First-principles data

According to r²SCAN+rVV10, Ag2O in R-3m, #166 has a density of states within about 0.2 eV of the Fermi level of 0.666 states/eV per atom.
According to AM05+U+SOC, UPSe in P4/nmm, #129 has a magnetic moment of 0.50 μB/atom. Experimentally, UPSe (I4/mmm) has a saturation moment per atom of 0.3433 μB (5 K, spontaneous moment from easy-axis magnetisation).